At the GGA-PBE level, the (111) surface of L12 AlCu3 (4.3 Å film) (remark: doubtful: the gap is so narrow that the bands may be crossed or inverted) shows a calculated minimum vertical band gap of 0.040 eV.
At the GGA-PBE level, the (100) surface of monoclinic AlNbO4 (11.7 Å film) shows a calculated minimum vertical band gap of 3.365 eV.
At the PBE0@PBE level, the (100) surface of Ga2AlNP2 [No. 44] (5.5 Å film) shows a calculated minimum vertical band gap of 1.786 eV.
At the HSE level, the (11-20) surface of ordered InAs0.4Sb0.6 [No. 160] (6.7 Å film) shows a calculated minimum vertical band gap of 1.122 eV. As measured, bulk InAs0.4Sb0.6 (alloy, F-43m) has an optical gap of 0.1 eV (298 K, approximate composition of gap minimum; may be raised by Moss-Burstein shift, optical absorption).
At the PBE0@PBE level, beta-Lu2Si2O7 shows a calculated minimum vertical band gap of 7.423 eV. Experiment gives Lu2Si2O7 (C2/m) an optical gap of 7.15 eV (10 K, exciton peak in synchrotron VUV luminescence excitation).
According to PBE+D3, the (11-20) surface of TlAlPAs [No. 156] (8.2 Å film) has a calculated minimum vertical band gap of 1.112 eV.
At the LDA level, the (11-20) surface of In2NAs [No. 160] (7.7 Å film) shows a calculated minimum vertical band gap of 0.507 eV.
At the HSE06@PBE level, the (11-20) surface of InGaPAs [No. 156] (8.3 Å film) shows a calculated minimum vertical band gap of 1.966 eV.
According to GGA-PBEsol, the (110) surface of cadmium telluride CdTe (20.6 Å film) has a calculated minimum vertical band gap of 1.031 eV. When bulk CdTe (F-43m) is measured, the band gap is 1.45 eV (298 K).
According to PBE+D3(BJ), a sheet of MoSeS [C2/m] (2 layers) has a calculated minimum vertical band gap of 1.450 eV.
According to GGA-PBE, the (010) surface of ZnSiS3 [Cc] (16.7 Å film) has a calculated minimum vertical band gap of 2.076 eV.
At the LAK level, an isolated sheet of Ge4H shows a calculated minimum vertical band gap of 0.849 eV.
At the GGA-PBEsol level, the (100) surface of GeSc2Te4 [No. 119] (5.8 Å film) shows a calculated minimum vertical band gap of 1.133 eV.
According to HSE06+D3(BJ), the (110) surface of zinc blende HgSe [No. 216] (19.9 Å film) has a calculated minimum vertical band gap of 0.515 eV. As measured, bulk HgSe (F-43m) has a band gap of 0.0 eV (zero-gap material).
At the r2SCAN+D3(BJ) level, an isolated sheet of 3R-WS2 (3 layers) shows a calculated minimum vertical band gap of 1.852 eV. Experimentally, bulk WS2 (3R, R3m) has a smallest direct gap of 2.06 eV (77 K, A exciton transition energy, exciton binding not added).
According to PBE0@PBE, a slab cut parallel to the (10-10) plane of zinc oxide ZnO (about 11 Å thick, with Cd for the outermost Zn) has a calculated minimum vertical band gap of 2.625 eV.
At the PBE0@PBE level, the (010) surface of Ga3P2As [Cm] (17.5 Å film) shows a calculated minimum vertical band gap of 2.748 eV.
According to GGA-PBE, the potassium sodium chloride K2NaCl3 [No. 164] has a calculated minimum vertical band gap of 4.973 eV.
According to HSE06@PBE, the (010) surface of ZnCl2 [Pna21] (7.8 Å film) has a calculated minimum vertical band gap of 5.278 eV.
At the GGA-PBEsol level, the (11-20) surface of InGaPSb [No. 160] (8.4 Å film) shows a calculated minimum vertical band gap of 0.950 eV.
At the r²SCAN level, the (10-10) surface of 4H-Ge [P63/mmc] (6.9 Å film, hydrogen-capped) shows a calculated minimum vertical band gap of 1.307 eV.
According to PBE0@PBE, the (11-20) surface of hexagonal diamond Si [P63/mmc] (11.5 Å film, hydrogen-capped) has a calculated minimum vertical band gap of 2.660 eV. Experiment gives bulk Si (Fd-3m) a smallest direct gap of 3.48 eV.
At the HSE06@PBE level, an isolated sheet of hafnium zirconium selenide Hf2ZrSe6 [No. 12] (2 layers) shows a calculated minimum vertical band gap of 1.339 eV.
At the HSE06@PBE level, the (11-20) surface of ordered Cd0.5Zn0.5S [No. 160] (3.9 Å film) shows a calculated minimum vertical band gap of 3.438 eV.